Calculated properties

crystal  symmetry  case  method  remark  result  experiment
In3BiTe2  I4/mmm  -  r2SCAN  -  average DOS within approximately ±0.2 eV of the Fermi level 0.369 states/eV per atom  -
Mn2MoN  P-6m2  -  PET-OMat-S (machine-learned potential)  -  enthalpy of formation -0.2 eV per atom  -
Sr3NiNb2O9  P-3m1  -  r2SCAN  -  volume 13 Å^3/atom  -
monoclinic La2TaNbO8 (lanthanum tantalum niobium oxide)  No. 5  (100) in-plane biaxial strain of +1.6%, no out-of-plane cell relaxation  r2SCAN  -  ΔE vs. the undeformed cell 5.153 meV/atom; average in-plane normal stress (+ tensile, − compressive) 3.932 GPa  -
monoclinic intermetallic Nb2MoAl12  No. 8  under uniaxial strain of +1% in the [010] direction  TM  -  average DOS within approximately ±0.4 eV of the Fermi level 0.450 states/eV per atom  -
rhombohedral In2AlGaSe6 (indium aluminum gallium selenide)  No. 160  -  r²SCAN+D4  -  reciprocal of the direction-averaged inverse hole effective mass 0.735 mₑ  -
tetragonal BaSe2O  No. 113  -  MACE-MPA-0 (machine-learned potential)  without LO-TO splitting  maximum zone-center phonon frequency (no LO-TO splitting) 407 cm-1  -
tetragonal RbBe4As3 (rubidium beryllium arsenide)  No. 123  -  PBEsol  -  density ρ 4.080 g cm⁻³; average nearest-neighbor distance 2.424 Å; a 3.760 Å; length of lattice vector c 9.970 Å; ⟨dNN⟩ (Rb site, 20-fold coordination) 3.752 Å  -
rhombohedral EuNi4Sb2 (europium nickel antimonide)  No. 166  -  HSE12s  -  average DOS within approximately ±0.2 eV of the Fermi level 0.320 states/eV per atom; spin polarization around the Fermi energy -13.76 %; highest spin magnetic moment among all atomic sites 7.015 μ_B  -
monoclinic Sb2S3  No. 11  -  r²SCANh  -  median optical transition energy E_med 3.555 eV  -
orthorhombic intermetallic Fe5Co6Ga  No. 65  +2.25% shear, axes [001] and [010]  PBEsol  -  average nearest-neighbor distance 2.397 Å; shortest Fe nearest-neighbour distance 2.375 Å; first-shell Fe bond distance (max.) 2.473 Å  -
alpha-Al4SiC4  -  biaxially strained by -1% in the (0001) plane  r2SCAN  -  volume 11 Å^3/atom  unstrained Al4SiC4 (P63mc): volume 11.20 Å³/atom (298 K, diffraction)
monoclinic SrCaCu4O6 (strontium calcium copper oxide)  No. 11  -  r²SCAN+rVV10  doubtful: the gap is so narrow that the bands may be crossed or inverted  calculated band-gap energy 0.1 eV  -
trigonal GeSb4S7  No. 164  -  GLLB-SC  -  electron effective mass m* 0.25 mₑ  -
hexagonal intermetallic Co4NiCu  No. 174  -  LDA  -  elastic stiffness coefficient c13 146.4 GPa; elastic stiffness coefficient c33 458.8 GPa; elastic stiffness coefficient c44 89.70 GPa; highest spin magnetic moment among all atomic sites 1.614 μ_B; spin-orbit-induced magnetic anisotropy energy (positive for an easy axis) 0.047 meV/atom; Ku 0.736 MJ/m³  -
SnS2  -  sheet, +1.2% biaxial strain in its plane  PBEsol  -  electron effective mass m* 0.37 mₑ  -